DFT results

Compound	Space group	System	Method	Remark	Highest Γ-point phonon frequency [1/cm]	experiment
Sr2HfSnO6	P4/mbm	-	PBE	without LO-TO splitting	787	-
Al1 Li1 Y6	#187	-	PET-MAD-S 1.6 (machine-learned potential)	without LO-TO splitting	303	-
magnesium metagermanate	#155	-	MACE-MPA-0 (machine-learned potential)	without LO-TO splitting	670	MgGeO3 (R-3): highest zone-centre phonon 719 cm⁻¹ (powder, 293 K, Raman spectroscopy)
BiCuSeO	P4/nmm	at 2.5 GPa	PET-OMat-S (machine-learned potential)	without LO-TO splitting	424	-
Al2AsBi	P-4m2	-	PBEsol	without LO-TO splitting	340	-
aluminum arsenide	-	+1.5% (001) biaxial strain, out-of-plane dimension fixed	PBE	without LO-TO splitting	334	unstrained AlAs (zinc blende, F-43m): highest zone-centre phonon 363 cm⁻¹ (Raman)
O6 Pb2 Sn1 Ti1	#123	-	SevenNet-l3i5 (machine-learned potential)	without LO-TO splitting	702	-
O6 Si1 Te2	#14	-	SevenNet-l3i5 (machine-learned potential)	without LO-TO splitting	766	-
AlB2-type HfB2	P6/mmm	+1.6% uniaxial strain along [0001]	MACE-MPA-0 (machine-learned potential)	without LO-TO splitting	730	-
Co1 Ni1 Ru2	#166	-	MACE-MPA-0 (machine-learned potential)	without LO-TO splitting	199	-
Ba2 Hg1 O3	#15	-	PBE	without LO-TO splitting	473	-
alpha-germanium telluride	#160	external pressure of 1.5 GPa	SevenNet-l3i5 (machine-learned potential)	without LO-TO splitting	113	GeTe (rhombohedral, R3m) at ambient pressure: highest zone-centre phonon 122 cm⁻¹ (A1 mode, Raman)
tungsten diselenide	-	2D sheet	MACE-MPA-0 (machine-learned potential)	without LO-TO splitting	296	-
Ga2 N1 P1	#115	external pressure of 4 GPa	PBE	without LO-TO splitting	494	-
Ag2 Sr1 Te4 Zr1	#35	-	PBE	without LO-TO splitting	219	-
Sc2CH2	I-4m2	-	PET-OMAD-S (machine-learned potential)	without LO-TO splitting	1593	-
BaCu2S2	I4/mmm	+2% uniaxial strain along [100]	PBEsol	without LO-TO splitting	298	-
manganese disilicide	#139	-	SevenNet-l3i5 (machine-learned potential)	doubtful: it relaxed to a cell whose proportions differ from the given one's by over 8%; without LO-TO splitting	513	-
IrNi3Ge2Si2	Pm	-	PET-OMat-S (machine-learned potential)	without LO-TO splitting	404	-
As1 Mg2 P1 Zn1	#156	-	PBE	without LO-TO splitting	328	-
Ir1 Sn2	#225	-	LDA	without LO-TO splitting	154	-
ordered Hg0.5Zn0.5S	#156	-	PET-OMat-S (machine-learned potential)	without LO-TO splitting	308	-
Sc1 Tl1 Zn1	#194	-	PBE	without LO-TO splitting	231	-
beta-germanium nitride	#176	initialized in the P63 phase	PBEsol	without LO-TO splitting	890	Ge3N4 (Fd-3m): highest zone-centre phonon 856 cm⁻¹ (powder, Raman spectroscopy)